Relaxed structures from a DFT study of Mg on Si's site in HfSiO4 (I41/amd)

They can include metastable forms and reference structures, such as a clean host or a free molecule. Learned potentials proposed many of the starting structures, and made any amorphous part.

A periodic cell (Hf16MgO64Si15, charge +4), relaxed in HSE06 with forces of up to 0.17 eV/Å left:
96
Lattice="6.5812 -6.5812 5.9708 6.5812 6.5812 5.9708 -6.5812 -6.5812 5.9708" pbc="T T T"
O 0.841 -0.14 1.929
O -1.236 -1.624 2.605
O 1.153 -1.355 2.769
Si -0.225 -1.583 3.844
Hf 3.45 1.589 3.791
O 3.19 -2.847 4.1
O 3.243 -0.437 4.15
O -0.022 -2.846 4.776
O -0.177 -0.369 4.886
Hf 0.006 -4.946 5.203
Si 3.171 -1.655 5.213
O 4.469 -5.018 5.609
O -2.139 -4.933 5.589
O 2.114 1.643 5.606
O 2.061 -4.927 5.676
O 4.535 1.633 5.663
O -4.693 -4.936 6.013
O 1.979 -1.652 6.307
O 4.386 -1.624 6.272
Hf 6.4 -1.623 6.604
Hf 6.471 4.754 6.622
Si -3.247 -5.014 6.738
Si 3.302 -4.938 6.727
Si 3.302 1.642 6.722
Hf -0.05 -1.627 6.791
O 6.289 -3.647 6.91
O -0.043 -6.116 7.091
O -0.055 -3.692 7.127
O 6.61 0.417 7.122
O 6.609 2.829 7.15
O -3.15 -6.176 7.848
O 3.373 -6.126 7.847
O 3.316 -3.74 7.832
Mg 7.891 -3.725 7.807
O 3.265 0.437 7.801
O 3.297 2.864 7.78
O -3.315 -3.781 7.855
Hf -3.186 -8.268 8.19
Hf 3.232 -8.23 8.202
Si -0.025 -4.913 8.172
Hf 3.238 -1.641 8.226
Si 6.594 1.596 8.218
O -1.204 -8.159 8.56
O 1.204 -8.113 8.57
O 6.677 -5.83 8.552
O 7.748 -1.882 8.612
O 5.308 -1.597 8.61
O -1.236 -1.565 8.678
O 1.17 -1.582 8.668
O 7.518 -4.995 9.311
O -1.182 -4.915 9.307
O 1.177 -4.935 9.269
O 5.374 1.625 9.274
O 7.799 1.633 9.291
Si 0.002 -8.128 9.63
Hf 3.125 -4.936 9.682
Si 6.512 -1.694 9.68
Hf 3.317 1.637 9.652
Hf 9.856 1.636 9.7
Si -0.022 -1.548 9.759
O 3.251 -9.456 10.109
O 3.243 -7.027 10.15
O 3.225 -2.856 10.116
O 9.838 -2.894 10.108
O 9.797 -0.448 10.078
O 3.194 -0.411 10.162
O -0.039 -9.358 10.643
O -0.04 -6.96 10.743
O 6.597 -0.465 10.74
O 6.489 -2.922 10.753
O -0.039 -2.843 10.764
O -0.032 -0.399 10.939
Hf -0.083 -11.332 11.17
Si 3.224 -8.264 11.215
Hf 0.018 -4.946 11.207
Si 3.218 -1.651 11.21
Si 9.815 -1.663 11.162
Hf 6.622 -4.906 11.412
O 4.51 -4.922 11.468
O 2.076 -4.921 11.596
O 4.476 -1.652 12.241
O 11.037 -1.647 12.238
O 2.014 -8.352 12.306
O 4.452 -8.258 12.298
O 2.037 -1.694 12.348
O 8.628 -1.65 12.256
Si 3.333 -4.926 12.629
Hf 6.564 -1.603 12.637
O 6.601 -6.101 13.18
O 6.621 -3.688 13.157
O 3.311 -6.139 13.71
O 3.344 -3.734 13.727
Hf 3.321 -8.149 14.186
Si 6.609 -4.888 14.259
O 5.354 -4.891 15.267
O 7.806 -4.889 15.344

A periodic cell (Hf16MgO64Si15, charge +3, net moment 1 μB), relaxed in DD-RSH-CAM with forces of up to 0.51 eV/Å left:
96
Lattice="6.5812 -6.5812 5.9708 6.5812 6.5812 5.9708 -6.5812 -6.5812 5.9708" pbc="T T T"
O 1.186 -1.662 2.696
O -1.222 -1.65 2.655
Si -0.035 -1.655 3.755
Hf 3.425 1.513 3.772
O 3.262 -2.891 4.145
O 3.282 -0.49 4.164
O -0.022 -2.869 4.823
O -0.111 -0.479 4.878
Hf -0.008 -4.925 5.243
Si 3.243 -1.701 5.231
O -4.529 -4.953 5.645
O 2.1 1.6 5.6
O 2.1 -4.96 5.676
O -2.108 -4.896 5.697
O 4.53 -4.944 5.676
O 4.499 1.621 5.655
O 2.046 -1.68 6.313
O 4.455 -1.666 6.288
Hf 6.496 -1.463 6.62
Si -3.341 -4.975 6.729
Si 3.32 -4.952 6.738
Hf -0.027 -1.672 6.74
Si 3.281 1.629 6.727
Hf 6.563 4.908 6.759
O 6.667 -3.59 7
O -0.007 -3.721 7.144
O 6.581 0.505 7.137
O -0.019 -6.122 7.155
O 6.739 -6.132 7.223
O 6.575 2.868 7.168
O -3.238 -6.163 7.819
O 3.326 -6.137 7.846
O 3.346 -3.762 7.844
O 3.263 0.431 7.798
O 3.271 2.837 7.788
O -3.58 -3.789 7.856
Hf -3.324 -8.271 8.202
Hf 3.283 -8.25 8.214
Si -0.025 -4.913 8.207
Hf 3.241 -1.638 8.225
Si 6.577 1.673 8.253
O 6.406 -5.625 8.428
O -1.224 -8.2 8.622
O 1.187 -8.169 8.626
Mg 7.722 -3.591 8.624
O 5.337 -1.569 8.57
O 7.744 -1.635 8.615
O -1.225 -1.646 8.667
O 1.174 -1.624 8.656
O 7.555 -5.358 9.303
O -1.217 -4.879 9.291
O 1.155 -4.914 9.307
O 5.374 1.633 9.323
O 7.787 1.62 9.313
Si -0.02 -8.183 9.693
Hf 3.111 -4.947 9.694
Si -0.015 -1.607 9.746
Si 6.489 -1.621 9.682
Hf 3.281 1.642 9.72
Hf 9.869 1.633 9.714
O 3.26 -9.431 10.116
O 3.273 -7.015 10.141
O 3.266 -2.865 10.115
O 9.74 -2.908 10.098
O 9.856 -0.474 10.106
O 3.281 -0.446 10.138
O 6.585 -3.097 10.368
O -0.012 -9.382 10.753
O -0.05 -6.952 10.752
O -0.011 -2.83 10.805
O 6.535 -0.528 10.839
O -0.017 -0.415 10.848
Hf -0.009 -11.489 11.16
Si 3.253 -8.237 11.203
Hf -0.002 -4.872 11.243
Si 3.279 -1.662 11.202
Si 9.82 -1.69 11.186
Hf 6.618 -5.033 11.331
O 4.504 -4.942 11.48
O 2.081 -4.928 11.615
O 4.449 -8.282 12.308
O 2.04 -8.213 12.276
O 2.084 -1.658 12.296
O 4.51 -1.704 12.251
O 8.613 -1.675 12.262
O 11.036 -1.679 12.259
Si 3.333 -4.928 12.64
Hf 6.558 -1.591 12.768
O 6.57 -6.131 13.148
O 6.584 -3.726 13.072
O 3.336 -6.132 13.724
O 3.33 -3.747 13.734
Hf 3.332 -8.144 14.167
Si 6.575 -4.9 14.202
O 5.368 -4.909 15.265
O 7.775 -4.901 15.266

A periodic cell (Hf16MgO64Si15, charge +2), relaxed in DD-RSH-CAM with forces of up to 0.60 eV/Å left:
96
Lattice="6.5812 -6.5812 5.9708 6.5812 6.5812 5.9708 -6.5812 -6.5812 5.9708" pbc="T T T"
O 1.19 -1.662 2.7
O -1.219 -1.65 2.658
Si -0.032 -1.642 3.758
Hf 3.4 1.538 3.773
O 3.261 -2.879 4.14
O 3.274 -0.479 4.159
O -0.02 -2.857 4.824
O -0.101 -0.463 4.884
Hf -0.002 -4.915 5.225
Si 3.234 -1.688 5.227
O -4.5 -4.982 5.635
O 2.101 1.619 5.619
O 4.494 -4.968 5.655
O -2.09 -4.886 5.698
O 2.084 -4.948 5.679
O 4.496 1.623 5.655
O 2.037 -1.667 6.309
O 4.433 -1.644 6.287
Hf 6.5 -1.595 6.591
Si -3.325 -4.976 6.725
Si 3.308 -4.943 6.736
Si 3.289 1.639 6.733
Hf -0.027 -1.654 6.758
Hf 6.569 4.903 6.751
O 6.56 -3.574 6.938
O -0.019 -6.109 7.139
O 6.584 0.469 7.132
O -0.009 -3.706 7.151
O 6.576 2.851 7.165
O 6.779 -6.146 7.261
O -3.238 -6.16 7.816
O 3.325 -6.128 7.844
O -3.579 -3.792 7.848
O 3.315 -3.755 7.841
O 3.258 0.443 7.803
O 3.285 2.847 7.791
Hf -3.32 -8.266 8.196
Hf 3.289 -8.244 8.21
Si -0.036 -4.906 8.203
Hf 3.257 -1.632 8.22
Si 6.58 1.639 8.238
Mg 7.615 -3.655 8.444
O 6.457 -5.73 8.495
O -1.225 -8.155 8.585
O 1.192 -8.13 8.598
O 7.749 -1.692 8.62
O 5.323 -1.561 8.596
O -1.223 -1.623 8.677
O 1.175 -1.604 8.668
O 7.606 -5.336 9.333
O -1.231 -4.885 9.28
O 1.145 -4.918 9.305
O 5.378 1.626 9.318
O 7.79 1.615 9.304
Si -0.023 -8.138 9.653
Hf 3.102 -4.938 9.688
Si 6.494 -1.641 9.679
Hf 3.274 1.644 9.725
Hf 9.883 1.632 9.719
Si -0.014 -1.58 9.766
O 3.264 -9.42 10.116
O 3.296 -7.006 10.133
O 3.26 -2.865 10.115
O 9.798 -2.904 10.106
O 9.844 -0.474 10.101
O 3.28 -0.446 10.136
O 6.556 -3.092 10.414
O -0.034 -9.356 10.67
O -0.047 -6.943 10.736
O -0.009 -2.826 10.807
O 6.558 -0.527 10.822
O -0.013 -0.403 10.883
Si 3.269 -8.224 11.201
Si 3.28 -1.661 11.197
Si 9.837 -1.686 11.184
Hf -0.008 -11.382 11.266
Hf -0.01 -4.893 11.256
Hf 6.625 -5.006 11.352
O 4.504 -4.942 11.482
O 2.085 -4.929 11.612
O 4.513 -1.698 12.236
O 4.461 -8.278 12.309
O 2.066 -8.178 12.27
O 2.09 -1.664 12.296
O 8.625 -1.679 12.252
O 11.043 -1.661 12.267
Si 3.336 -4.93 12.642
Hf 6.565 -1.589 12.731
O 6.584 -3.711 13.092
O 6.573 -6.112 13.168
O 3.341 -6.132 13.727
O 3.332 -3.743 13.729
Hf 3.317 -8.16 14.171
Si 6.577 -4.882 14.234
O 5.36 -4.891 15.275
O 7.789 -4.872 15.278

A periodic cell (Hf16MgO64Si15, charge +1, net moment 1 μB), relaxed in DD-RSH-CAM with forces of up to 0.19 eV/Å left:
96
Lattice="6.5812 -6.5812 5.9708 6.5812 6.5812 5.9708 -6.5812 -6.5812 5.9708" pbc="T T T"
O -1.225 -1.698 2.663
O 1.177 -1.607 2.658
Si -0.025 -1.614 3.741
Hf 3.297 1.577 3.886
O 3.255 -2.87 4.131
O 3.276 -0.473 4.18
O 0.006 -2.83 4.814
O -0.066 -0.428 4.846
Hf 0.012 -4.91 5.233
Si 3.24 -1.685 5.229
O 4.465 -4.95 5.614
O -4.526 -5.002 5.689
O -2.098 -4.905 5.684
O 2.073 -4.922 5.675
O 4.545 1.623 5.711
O 2.159 1.623 5.835
O 2.053 -1.669 6.321
O 4.443 -1.648 6.289
Hf 6.503 -1.615 6.574
Si -3.309 -4.979 6.741
Si 3.299 -4.937 6.724
Hf -0.014 -1.638 6.737
Hf 6.558 4.864 6.722
Si 3.389 1.634 6.836
O 6.524 -3.581 6.852
O 6.412 -6.155 7.117
O -0.029 -6.114 7.12
O -0.029 -3.706 7.145
O 6.605 0.439 7.153
O 6.586 2.829 7.154
O -3.282 -6.155 7.83
O 3.288 -6.133 7.819
O 3.332 -3.757 7.837
O -3.521 -3.749 7.802
O 3.367 0.428 7.883
O 3.373 2.851 7.873
Hf -3.314 -8.234 8.199
Hf 3.284 -8.238 8.218
O 5.947 -5.713 8.235
Si -0.062 -4.918 8.2
Mg 7.664 -3.817 8.237
Hf 3.274 -1.645 8.235
Si 6.595 1.628 8.238
O -1.229 -8.152 8.563
O 1.197 -8.132 8.574
O 5.344 -1.62 8.621
O 7.761 -1.843 8.653
O -1.212 -1.625 8.653
O 1.192 -1.633 8.656
O -1.238 -4.898 9.289
O 1.153 -4.923 9.283
O 5.404 1.639 9.33
O 7.813 1.637 9.291
Si -0.021 -8.14 9.618
O 7.873 -4.977 9.618
Hf 3.117 -4.946 9.687
Si 6.521 -1.657 9.705
Si -0.005 -1.606 9.739
Hf 9.887 1.647 9.689
Hf 3.295 1.641 9.761
O 3.288 -7.014 10.121
O 3.256 -2.868 10.12
O 9.898 -2.866 10.127
O 9.836 -0.451 10.099
O 3.241 -9.426 10.153
O 3.27 -0.452 10.15
O -0.031 -9.364 10.623
O -0.034 -6.958 10.724
O 6.483 -2.906 10.732
O -0.009 -2.847 10.788
O 6.598 -0.456 10.772
O -0.006 -0.426 10.838
Hf -0.033 -11.401 11.201
Si 3.264 -8.215 11.211
Hf -0.002 -4.913 11.223
Si 3.263 -1.665 11.204
Si 9.859 -1.658 11.19
Hf 6.747 -4.956 11.309
O 4.528 -4.942 11.457
O 2.101 -4.936 11.601
O 4.471 -8.256 12.297
O 2.064 -8.165 12.283
O 2.067 -1.666 12.29
O 4.48 -1.652 12.252
O 8.648 -1.675 12.252
O 11.055 -1.646 12.277
Si 3.369 -4.931 12.622
Hf 6.56 -1.623 12.671
O 6.61 -3.711 13.129
O 6.603 -6.129 13.152
O 3.353 -6.131 13.716
O 3.349 -3.737 13.71
Hf 3.325 -8.175 14.183
Si 6.607 -4.91 14.216
O 5.382 -4.914 15.257
O 7.81 -4.906 15.278

A periodic cell (Hf16MgO64Si15, charge -2), relaxed in DD-RSH-CAM with forces of up to 0.12 eV/Å left:
96
Lattice="6.5812 -6.5812 5.9708 6.5812 6.5812 5.9708 -6.5812 -6.5812 5.9708" pbc="T T T"
O -1.21 -1.624 2.662
O 1.211 -1.624 2.663
Si 0 -1.641 3.723
Hf 3.236 1.645 3.797
O 3.29 -2.849 4.155
O 3.307 -0.448 4.154
O 0.001 -2.861 4.788
O 0 -0.471 4.833
Hf 0 -4.936 5.224
Si 3.291 -1.646 5.225
O -4.465 -4.937 5.617
O 4.466 -4.936 5.616
O -2.075 -4.936 5.661
O 2.076 -4.937 5.661
O 4.515 1.645 5.672
O 2.105 1.645 5.765
O 2.088 -1.647 6.295
O 4.489 -1.631 6.296
Si -3.295 -4.936 6.727
Si 3.296 -4.936 6.726
Hf 6.582 -1.701 6.652
Hf 0 -1.646 6.698
Hf 6.582 4.99 6.653
Si 3.332 1.645 6.77
O 6.581 -6.234 6.902
O 6.582 -3.639 6.902
O 0.001 -6.136 7.123
O 0.001 -3.737 7.123
O 6.582 0.437 7.144
O 6.582 2.852 7.144
O -3.311 -6.147 7.788
O 3.312 -6.147 7.787
O -3.313 -3.726 7.788
O 3.312 -3.726 7.787
O 3.339 0.432 7.832
O 3.339 2.858 7.832
Hf -3.305 -8.212 8.209
Hf 3.306 -8.212 8.211
Si 0 -4.936 8.213
Mg 6.582 -4.936 8.21
Hf 3.306 -1.66 8.211
Si 6.582 1.645 8.207
O -1.213 -8.179 8.588
O 1.213 -8.179 8.588
O -1.212 -1.694 8.588
O 1.213 -1.694 8.588
O 5.371 -1.668 8.633
O 7.792 -1.667 8.633
O -1.207 -4.936 9.277
O 1.208 -4.936 9.277
O 5.381 1.645 9.297
O 7.782 1.645 9.297
O 5.284 -4.936 9.518
O 7.879 -4.938 9.518
Si 0 -8.186 9.65
Si 0.001 -1.687 9.651
Si 6.582 -1.65 9.694
Hf 3.292 1.645 9.722
Hf 9.872 1.645 9.72
Hf 3.346 -4.937 9.769
O 3.292 -9.431 10.126
O 3.276 -7.029 10.125
O 3.275 -2.844 10.125
O 9.888 -2.844 10.125
O 3.292 -0.442 10.126
O 9.871 -0.443 10.126
O 0 -9.413 10.655
O 0 -7.003 10.748
O 0 -2.87 10.748
O 0.001 -0.46 10.655
O 6.582 -2.821 10.803
O 6.582 -0.431 10.76
Hf 0.001 -11.517 11.218
Si 3.291 -8.227 11.195
Hf 0.001 -4.936 11.196
Hf 6.581 -4.937 11.173
Si 3.291 -1.646 11.195
Si 9.872 -1.646 11.196
O 2.067 -4.937 11.643
O 4.477 -4.937 11.736
O 2.093 -8.211 12.265
O 4.494 -8.228 12.265
O 2.093 -1.661 12.266
O 11.07 -1.661 12.266
O 4.494 -1.645 12.265
O 8.669 -1.644 12.266
Si 3.25 -4.937 12.741
Hf 6.581 -1.646 12.67
O 6.582 -6.16 13.129
O 6.582 -3.713 13.129
O 3.242 -6.149 13.803
O 3.243 -3.723 13.803
Hf 3.276 -8.242 14.18
Si 6.582 -4.936 14.181
O 5.358 -4.936 15.233
O 7.805 -4.936 15.233

A periodic cell (Hf16MgO64Si15, charge -1, net moment 1 μB), relaxed in DD-RSH-CAM with forces of up to 0.21 eV/Å left:
96
Lattice="6.5812 -6.5812 5.9708 6.5812 6.5812 5.9708 -6.5812 -6.5812 5.9708" pbc="T T T"
O -1.2 -1.643 2.644
O 1.201 -1.642 2.644
Si 0.001 -1.644 3.724
Hf 3.242 1.641 3.801
O 3.304 -2.861 4.162
O 3.299 -0.458 4.152
O 0.001 -2.864 4.786
O 0.001 -0.474 4.831
Hf 0.001 -4.931 5.234
Si 3.29 -1.652 5.228
O -4.51 -4.987 5.645
O 4.512 -4.987 5.646
O -2.098 -4.933 5.654
O 2.099 -4.933 5.653
O 4.525 1.641 5.674
O 2.111 1.641 5.763
O 2.088 -1.654 6.303
O 4.494 -1.628 6.292
Hf 6.582 -1.673 6.645
Si -3.308 -4.943 6.73
Si 3.31 -4.943 6.73
Hf 0.001 -1.642 6.71
Hf 6.582 4.82 6.668
O 6.582 -3.625 6.837
Si 3.336 1.642 6.769
O 6.582 -6.224 7.023
O 0.001 -6.127 7.111
O 0.001 -3.728 7.124
O 6.582 0.426 7.141
O 6.582 2.821 7.147
O -3.323 -6.152 7.792
O 3.324 -6.152 7.792
O -3.323 -3.729 7.786
O 3.324 -3.729 7.786
O 3.341 0.433 7.837
O 3.352 2.856 7.831
Hf -3.297 -8.215 8.214
Hf 3.298 -8.215 8.214
Si 0.001 -4.932 8.207
Hf 3.301 -1.663 8.213
Si 6.582 1.611 8.221
Mg 6.582 -4.75 8.259
O -1.212 -8.161 8.571
O 1.214 -8.161 8.571
O -1.208 -1.665 8.613
O 1.21 -1.665 8.613
O 5.375 -1.677 8.625
O 7.789 -1.677 8.626
O -1.204 -4.94 9.274
O 1.206 -4.94 9.274
O 5.382 1.634 9.301
O 7.782 1.634 9.301
O 5.28 -4.934 9.52
O 7.884 -4.934 9.52
Si 0.001 -8.165 9.623
Si 0.001 -1.648 9.68
Si 6.582 -1.646 9.691
Hf 3.299 1.634 9.718
Hf 9.865 1.634 9.718
Hf 3.341 -4.94 9.772
O 3.279 -9.442 10.132
O 3.284 -7.039 10.122
O 3.261 -2.846 10.128
O 9.903 -2.846 10.128
O 3.293 -0.443 10.126
O 9.871 -0.443 10.126
O 0.001 -9.402 10.612
O 0.001 -7.004 10.742
O 0.001 -0.448 10.734
O 0.001 -2.866 10.761
O 6.582 -2.821 10.794
O 6.582 -0.428 10.757
Hf 0.001 -11.433 11.13
Si 3.293 -8.233 11.199
Hf 0.001 -4.963 11.167
Hf 6.582 -4.944 11.179
Si 3.28 -1.645 11.195
Si 9.884 -1.645 11.195
O 2.058 -4.941 11.644
O 4.472 -4.94 11.734
O 2.089 -8.209 12.262
O 4.495 -8.235 12.274
O 2.07 -1.645 12.264
O 4.48 -1.649 12.267
O 8.684 -1.649 12.267
O 11.094 -1.645 12.265
Si 3.246 -4.939 12.739
Hf 6.582 -1.638 12.65
O 6.582 -6.154 13.12
O 6.582 -3.702 13.115
O 3.241 -6.148 13.808
O 3.23 -3.725 13.802
Hf 3.282 -8.244 14.183
Si 6.582 -4.925 14.157
O 5.367 -4.92 15.226
O 7.797 -4.92 15.226

A periodic cell (Hf16MgO64Si15, net moment 2 μB), relaxed in DD-RSH-CAM with forces of up to 0.13 eV/Å left:
96
Lattice="6.5812 -6.5812 5.9708 6.5812 6.5812 5.9708 -6.5812 -6.5812 5.9708" pbc="T T T"
O -1.216 -1.603 2.648
O 1.201 -1.59 2.653
Si -0.011 -1.631 3.714
Hf 3.274 1.654 3.814
O 3.282 -2.845 4.144
O 3.324 -0.44 4.162
O 0.004 -2.837 4.792
O -0.053 -0.419 4.787
Hf 0.003 -4.939 5.225
Si 3.294 -1.647 5.221
O 4.503 -4.885 5.645
O -4.517 -4.883 5.663
O -2.098 -4.94 5.658
O 2.092 -4.937 5.654
O 4.524 1.65 5.683
O 2.122 1.649 5.812
O 4.5 -1.654 6.297
O 2.089 -1.63 6.29
Hf 6.572 4.952 6.635
Si -3.305 -4.925 6.736
Si 3.303 -4.931 6.727
Hf -0.011 -1.66 6.681
Hf 6.575 -1.535 6.667
O 6.559 -6.255 6.824
Si 3.358 1.648 6.799
O 6.596 -3.655 7.036
O -0.01 -6.145 7.123
O -0.01 -3.746 7.107
O 6.578 2.857 7.143
O 6.577 0.464 7.151
O -3.347 -6.137 7.796
O 3.3 -6.134 7.803
O -3.333 -3.72 7.801
O 3.318 -3.733 7.811
O 3.373 0.433 7.85
O 3.361 2.857 7.856
Hf -3.305 -8.212 8.21
Hf 3.297 -8.218 8.208
Mg 6.796 -5.151 8.21
Si -0.028 -4.94 8.195
Hf 3.292 -1.647 8.21
Si 6.585 1.673 8.226
O -1.209 -8.209 8.612
O 1.206 -8.199 8.617
O -1.211 -1.717 8.564
O 1.212 -1.729 8.57
O 5.378 -1.672 8.609
O 7.779 -1.655 8.618
O -1.212 -4.933 9.277
O 1.181 -4.931 9.27
O 5.391 1.655 9.313
O 7.79 1.656 9.297
O 5.3 -4.951 9.385
O 7.9 -4.914 9.596
Si -0.003 -1.713 9.621
Si -0.003 -8.224 9.685
Si 6.576 -1.658 9.693
Hf 3.306 1.656 9.74
Hf 9.868 1.656 9.706
Hf 3.18 -4.929 9.753
O 3.283 -9.415 10.126
O 3.276 -7.003 10.128
O 3.299 -2.855 10.124
O 9.884 -2.834 10.128
O 3.275 -0.444 10.13
O 9.875 -0.429 10.123
O -0.004 -0.477 10.608
O -0.003 -9.421 10.744
O -0.005 -2.879 10.737
O -0.005 -7.002 10.762
O 6.53 -2.857 10.776
O 6.582 -0.447 10.766
Hf -0.011 -11.606 11.125
Si 3.28 -8.215 11.195
Hf -0.017 -4.92 11.196
Si 3.292 -1.648 11.199
Si 9.861 -1.634 11.195
Hf 6.67 -4.925 11.266
O 2.066 -4.931 11.629
O 4.485 -4.933 11.647
O 2.067 -8.212 12.262
O 4.479 -8.219 12.265
O 2.085 -1.679 12.258
O 11.061 -1.657 12.263
O 4.491 -1.637 12.276
O 8.655 -1.648 12.268
Si 3.288 -4.933 12.706
Hf 6.57 -1.642 12.685
O 6.597 -6.163 13.121
O 6.596 -3.726 13.131
O 3.263 -6.142 13.775
O 3.272 -3.727 13.779
Hf 3.282 -8.233 14.182
Si 6.594 -4.949 14.181
O 5.371 -4.95 15.231
O 7.808 -4.951 15.241

A periodic cell (Hf16MgO64Si15, charge +4), relaxed in DD-RSH-CAM with forces of up to 0.55 eV/Å left:
96
Lattice="6.5812 -6.5812 5.9708 6.5812 6.5812 5.9708 -6.5812 -6.5812 5.9708" pbc="T T T"
O -1.229 -1.618 2.67
O 1.175 -1.633 2.67
Si -0.026 -1.612 3.754
Hf 3.483 1.587 3.785
O 3.256 -2.869 4.162
O 3.252 -0.448 4.177
O -0.029 -2.817 4.835
O -0.041 -0.364 4.788
Hf 0.018 -4.949 5.231
Si 3.225 -1.664 5.234
O 2.103 1.64 5.55
O -2.089 -5.007 5.614
O 4.46 -4.997 5.618
O 2.07 -4.945 5.695
O 4.517 1.614 5.671
O -4.58 -4.805 5.914
O 2.039 -1.672 6.323
O 4.432 -1.63 6.315
Si -3.201 -5.032 6.741
Si 3.297 -4.958 6.744
Hf -0.015 -1.673 6.731
Hf 6.409 -1.409 6.7
Si 3.269 1.633 6.708
Hf 6.556 4.862 6.774
O -0.017 -6.155 7.146
O 6.566 -6.053 7.132
O -0.042 -3.738 7.146
O 6.224 -3.949 7.156
O 6.615 0.503 7.157
O 6.578 2.86 7.152
Mg 8.088 -3.534 7.501
O 3.344 -3.765 7.846
O 3.251 0.435 7.787
O 3.264 2.83 7.786
O -3.229 -6.17 7.864
O 3.334 -6.136 7.868
O -3.228 -3.793 7.856
O 6.242 -5.061 8.005
Hf -3.304 -8.27 8.222
Hf 3.258 -8.251 8.238
Si -0.005 -4.946 8.195
Hf 3.242 -1.652 8.245
Si 6.591 1.692 8.255
O 7.739 -1.87 8.585
O 5.356 -1.592 8.621
O -1.223 -8.259 8.667
O 1.179 -8.254 8.68
O 1.195 -1.66 8.658
O -1.183 -1.621 8.677
O 7.259 -4.822 8.942
O -1.164 -4.938 9.324
O 1.176 -4.928 9.299
O 5.377 1.651 9.293
O 7.793 1.663 9.315
Si -0.028 -8.249 9.75
Hf 3.112 -4.954 9.713
Si 6.548 -1.709 9.715
Hf 3.319 1.635 9.67
Hf 9.854 1.652 9.725
Si 0.023 -1.641 9.756
O 3.287 -9.471 10.141
O 3.277 -2.862 10.134
O 9.868 -2.876 10.132
O 9.835 -0.461 10.126
O 3.201 -7.045 10.188
O 3.235 -0.43 10.15
O -0.032 -6.994 10.798
O -0.006 -2.859 10.809
O 6.506 -2.933 10.771
O 6.627 -0.488 10.764
O -0.059 -9.414 10.9
O 0.015 -0.451 10.858
Hf -0.074 -11.552 11.119
Si 3.241 -8.281 11.234
Hf 0.017 -4.889 11.22
Si 3.269 -1.651 11.218
Si 9.85 -1.671 11.224
Hf 6.605 -4.944 11.371
O 4.5 -4.954 11.5
O 2.079 -4.93 11.627
O 2.022 -8.423 12.34
O 4.453 -8.224 12.314
O 2.069 -1.655 12.307
O 8.645 -1.666 12.301
O 11.062 -1.653 12.291
O 4.486 -1.643 12.282
Si 3.329 -4.935 12.658
Hf 6.561 -1.641 12.72
O 6.604 -6.144 13.143
O 6.605 -3.755 13.143
O 3.301 -6.145 13.736
O 3.338 -3.752 13.748
Si 6.602 -4.948 14.229
Hf 3.408 -8.131 14.252
O 5.373 -4.959 15.266
O 7.783 -4.937 15.329

A periodic cell (Hf16MgO64Si15, charge +4), relaxed in HSE06 with forces of up to 0.33 eV/Å left:
96
Lattice="6.5812 -6.5812 5.9708 6.5812 6.5812 5.9708 -6.5812 -6.5812 5.9708" pbc="T T T"
O -1.236 -1.618 2.668
O 1.183 -1.637 2.671
Si -0.028 -1.616 3.755
Hf 3.475 1.586 3.779
O 3.257 -2.877 4.16
O 3.243 -0.444 4.174
O -0.033 -2.83 4.835
O -0.046 -0.361 4.791
Hf 0.02 -4.948 5.225
Si 3.221 -1.666 5.234
O 2.099 1.641 5.539
O -2.083 -5.012 5.606
O 4.467 -5.005 5.608
O 2.065 -4.946 5.695
O 4.525 1.612 5.667
O -4.588 -4.807 5.91
O 2.031 -1.675 6.327
O 4.438 -1.632 6.316
Si -3.198 -5.037 6.736
Si 3.302 -4.959 6.74
Hf -0.02 -1.67 6.729
Hf 6.414 -1.407 6.708
Si 3.271 1.634 6.702
Hf 6.556 4.864 6.779
O -0.016 -6.161 7.145
O 6.566 -6.063 7.144
O -0.046 -3.732 7.143
O 6.576 2.869 7.148
O 6.196 -3.942 7.186
O 6.628 0.498 7.154
Mg 8.084 -3.543 7.507
O 3.354 -3.758 7.846
O 3.244 0.429 7.785
O 3.259 2.838 7.782
O -3.236 -6.177 7.867
O 3.348 -6.14 7.869
O -3.213 -3.786 7.852
O 6.227 -5.079 8.053
Hf -3.307 -8.273 8.223
Hf 3.261 -8.25 8.238
Si -0.006 -4.945 8.196
Hf 3.244 -1.65 8.242
Si 6.595 1.696 8.252
O 7.747 -1.868 8.588
O 5.351 -1.576 8.619
O -1.23 -8.262 8.668
O 1.186 -8.26 8.679
O 1.2 -1.659 8.655
O -1.191 -1.616 8.675
O 7.269 -4.845 8.986
O -1.168 -4.941 9.33
O 1.184 -4.926 9.299
O 5.37 1.649 9.287
O 7.802 1.668 9.314
Hf 3.125 -4.951 9.707
Si 6.546 -1.702 9.718
Hf 3.32 1.636 9.667
Hf 9.855 1.648 9.719
Si -0.027 -8.253 9.752
Si 0.022 -1.638 9.757
O 3.287 -9.475 10.139
O 3.287 -2.866 10.129
O 9.858 -2.885 10.126
O 9.828 -0.456 10.12
O 3.228 -0.42 10.148
O 3.202 -7.034 10.182
O -0.031 -6.991 10.8
O -0.008 -2.862 10.81
O 6.498 -2.936 10.77
O 6.631 -0.474 10.767
O -0.059 -9.424 10.913
O 0.02 -0.443 10.866
Hf -0.074 -11.549 11.127
Si 3.241 -8.276 11.231
Hf 0.02 -4.89 11.22
Si 9.845 -1.672 11.221
Si 3.269 -1.649 11.216
Hf 6.606 -4.945 11.359
O 4.508 -4.956 11.487
O 2.076 -4.924 11.62
O 2.013 -8.416 12.338
O 4.458 -8.22 12.315
O 2.061 -1.65 12.307
O 8.636 -1.663 12.303
O 4.493 -1.639 12.284
O 11.068 -1.65 12.287
Si 3.331 -4.935 12.651
Hf 6.558 -1.643 12.718
O 6.61 -6.149 13.141
O 6.608 -3.748 13.139
O 3.3 -6.15 13.734
O 3.35 -3.745 13.745
Hf 3.4 -8.131 14.246
Si 6.606 -4.946 14.228
O 5.368 -4.96 15.266
O 7.79 -4.932 15.335
